Simulation summary

Formula, Symmetry, System, Functional, Remark, Result, experiment
monoclinic Au₅Ag, P2/m, -, DFT-r2SCAN, -, volume 17.5 Å³/atom, -
monoclinic MgBeCd₄Se₂Te₄, C2, -, optB88-vdW, doubtful: it includes the strain energy of another functional's geometry, energy of mixing from BeCd2SeTe2 and MgCd2SeTe2 in the Imm2 structure -10.15 meV/atom, -
monoclinic CdHgZn₂Te₄, Cm, -1% uniaxial strain along [100], DD-RSH-CAM, -, theoretical band gap 1.42 eV, -
Cd3Zn2Se2Te3, Imm2, -, r2SCAN+D3(BJ)-ATM+SOC, -, mean electron effective mass 0.09 m_e, -
cubic CdLa₃O, Pm3̄m, +1% uniaxial strain along [110], HSE12s, -, theoretical band gap 0.00 eV, -
Ca3AlO, Pm-3m, -, AM05, -, bulk modulus 53 GPa, -
orthorhombic TaPt₂, Immm, +2.4% shear strain between [100] and [010], DFT (LDA), -, density of states within about 0.2 eV of the Fermi level 0.526 states/eV per atom; mean Fermi velocity 6.029 10⁵ m/s, -
rhombohedral In₂Al₂AsSb₃, R3m, -, MACE-MPA-0 (machine-learned potential), -, elastic constant C44 17.31 GPa; Poisson's ratio (Hill average) 0.304; Vickers hardness (empirical estimate) 3.079 GPa; longitudinal speed of sound in a polycrystal 3.869 km/s; transverse speed of sound in a polycrystal 2.052 km/s; elastic Debye temperature 217.3 K, -
tetragonal LaCuTe₂, P4̄2₁m, -, DFT-HSE06, -, theoretical band gap 1.72 eV, -
monoclinic TlSbF₄, C2, -1% biaxial strain in the (001) plane, DFT-PBEsol, doubtful: it relaxed to a cell whose proportions differ from the given one's by over 8%, "energy relative to the unstrained cell 0.269 meV/atom; mean in-plane stress, positive in tension -0.224 GPa", -
tetragonal Zr₂VZn, P4/mmm, on the lattice of Ti2VZn, optB88-vdW, -, theoretical band gap 0.00 eV, -
CaAuO2, C2/m, -, DFT-PBEsol, -, bulk modulus 103 GPa, -
Ca3PBr3, Pm-3m, -, r2SCAN+D3(BJ)-ATM, -, hole mass (harmonic mean over directions) 0.444 m_e, -
rhombohedral Ir₄Sb₄Se₃S, R3, -, DFT-PBEsol, -, theoretical band gap 1.13 eV, -
monoclinic BiO₂, C2/c, -2.4% uniaxial strain along [100], DD-RSH-CAM, -, theoretical band gap 2.90 eV, "unstrained BiO2 (monoclinic, C2/c): optical gap 2.0 eV (powder, UV-Vis diffuse reflectance)"
rhombohedral ordered InAs₀.₄Sb₀.₆, R3m, +0.75% biaxial strain in the (11-20) plane, r2SCAN+D4, -, "energy relative to the unstrained cell 0.977 meV/atom; mean in-plane stress, positive in tension 0.674 GPa", -
tetragonal ZrCoNiSi₂, I4̄m2, -, PET-OMat-S (machine-learned potential), -, volume 13.6 Å³/atom, -
rhombohedral GdLiO₂, R3̄m, -, DFT-HSE06, -, volume 15.7 Å³/atom, -
zinc-blende CdS, -, -, PET-OMat-S (machine-learned potential), -, mean lattice thermal conductivity at 300 K 18.45 W/(m K); mean lattice thermal conductivity at 300 K with a single isotope of each element 19.43 W/(m K), CdS (P63mc): thermal conductivity 0.2 W/(cm K) (300 K)
L12-ordered Au₃Cu, -, -3% uniaxial strain along [111], r2SCAN+D3(BJ), -, volume 16.0 Å³/atom, unstrained Au3Cu (Pm-3m): volume 15.76 Å³/atom (diffraction)
Pt5Cu, Cmmm, -, r2SCAN+SOC, -, density of states within about 0.2 eV of the Fermi level 0.975 states/eV per atom, -
rutile SnO₂, -, -3% uniaxial strain along [001], DD-RSH-CAM, -, theoretical smallest direct gap 4.281 eV, "unstrained SnO2 (rutile, P42/mnm): band gap 3.7 eV"
monoclinic Zn₃Sn₂SiP₆, C2, -, DFT-r2SCAN, -, formation energy -0.30 eV/atom, -
orthorhombic LiZrNO, Pmmn, on the lattice of LiTiNO, DFT-PBEsol, without LO-TO splitting, highest zone-center phonon frequency 766 cm-1, -
Sc4PAs3, Cmmm, -3% uniaxial strain along [010], DFT-r2SCAN, -, lattice constant a 7.727 Å; lattice constant b 10.55 Å; lattice constant c 3.858 Å; density 4.600 g/cm³; mean distance to the nearest neighbour 2.631 Å; shortest distance from As to its first shell of neighbours 2.638 Å, -
triclinic V₂O₅, P1̄, -, rVV10, without LO-TO splitting, highest zone-center phonon frequency 974 cm-1, V2O5 (Pmmn): highest zone-centre phonon 992 cm⁻¹ (Raman spectroscopy)
hexagonal MoN, P6₃/mmc, +1.5% uniaxial strain along [0001], DFT-PBEsol, -, volume 9.9 Å³/atom, unstrained MoN (P63mc): volume 10.01 Å³/atom (diffraction)
rhombohedral ordered Ge₀.₅Si₀.₅C, R3m, +0.5% uniaxial strain along [0001], DFT-r2SCAN, -, mean transverse strain -0.031 %, -
tetragonal HfAu₂, I4/mmm, -, DFT (LDA), -, density of states within about 0.2 eV of the Fermi level 0.471 states/eV per atom; mean Fermi velocity 2.990 10⁵ m/s, -
rhombohedral MgHg₃SeTe₃, R3m, -, DFT-PBEsol, -, formation energy -0.32 eV/atom, -
tetragonal Sr₂LaAgF₈, I4/mmm, -, DFT-r2SCAN, -, lowest optical phonon at the zone centre (negative if imaginary) 76.84 cm⁻¹; mean electronic relative permittivity 2.372; long-wavelength refractive index (mean over directions) 1.540; birefringence (extraordinary less ordinary index) -0.004, -
orthorhombic Rh₂Ni₂Mg₃In, Fmmm, -3% biaxial strain in the (100) plane, r2SCAN+rVV10, -, theoretical band gap 0.00 eV, -